{"compound": "Zr3Pt3In2Te", "space_group": "Imm2", "method": "DFT (PBE)", "volume [Å³ per atom]": 22}
{"compound": "MgOsSi", "space_group": "P4/nmm", "system": "spin-restricted", "method": "DFT (r2SCAN)", "volume [Å³ per atom]": 17}
{"compound": "CsSrSb", "space_group": "P4/nmm", "method": "DFT (r2SCAN)", "volume [Å³ per atom]": 48}
{"compound": "m-hafnium oxide", "method": "DFT (r2SCAN)", "volume [Å³ per atom]": 11, "measured": "volume = 11.53 Å³/atom (diffraction)"}
{"compound": "Zr2NiPt", "space_group": "Amm2", "method": "DFT (r2SCAN)", "volume [Å³ per atom]": 18}
{"compound": "CaCd2Si2", "space_group": "I4/mmm", "method": "DFT (r2SCAN)", "volume [Å³ per atom]": 22}
{"compound": "LiY2B6", "space_group": "P6/mmm", "method": "DFT (r2SCAN)", "volume [Å³ per atom]": 11}
{"compound": "In(OH)F2", "space_group": "Cc", "method": "r2SCAN+rVV10", "volume [Å³ per atom]": 11}
{"compound": "Rb3Fe2Br2Cl7", "space_group": "Cm", "method": "r2SCAN+U+rVV10", "volume [Å³ per atom]": 27}
{"compound": "RbFe2Ni3As2", "space_group": "R-3m", "method": "DFT (r2SCAN)", "volume [Å³ per atom]": 17}
{"compound": "K2UTcO6", "space_group": "R-3m", "method": "DFT (r2SCAN)", "volume [Å³ per atom]": 15}
{"compound": "IrInSn", "space_group": "P4/nmm", "system": "spin-restricted", "method": "DFT (r2SCAN)", "volume [Å³ per atom]": 21}
{"compound": "CuPN2", "space_group": "P-4m2", "method": "DFT (r2SCAN)", "volume [Å³ per atom]": 10}
{"compound": "AuAl", "space_group": "P2_13", "method": "DFT (r2SCAN)", "volume [Å³ per atom]": 17}
{"compound": "HfMnAl", "space_group": "Amm2", "method": "DFT (r2SCAN)", "volume [Å³ per atom]": 17}
{"compound": "Li2CaBeF6", "space_group": "F222", "method": "r2SCAN0", "volume [Å³ per atom]": 11}
{"compound": "Cs2Cr3ThO12", "space_group": "R32", "method": "DFT (r2SCAN)", "volume [Å³ per atom]": 20}
{"compound": "PbOsCl6", "space_group": "R-3", "method": "r2SCAN+rVV10", "volume [Å³ per atom]": 25}
{"compound": "KLuMg2Pb2", "space_group": "P4/nmm", "method": "DFT (r2SCAN)", "volume [Å³ per atom]": 29}
{"compound": "Mo2GaC MAX phase", "space_group": "P63/mmc", "method": "DFT (PBE)", "volume [Å³ per atom]": 13}
{"compound": "Zr2V3N3", "space_group": "C2", "method": "DFT (PBE)", "volume [Å³ per atom]": 12}
{"compound": "Cs2NiI6", "space_group": "P6_3mc", "method": "r2SCAN+rVV10", "volume [Å³ per atom]": 39}
{"compound": "LiSnSbSe3", "space_group": "P3m1", "method": "r2SCAN+rVV10", "volume [Å³ per atom]": 24}
{"compound": "Mo5SiP2", "space_group": "I4/mcm", "method": "DFT (PBE)", "volume [Å³ per atom]": 14}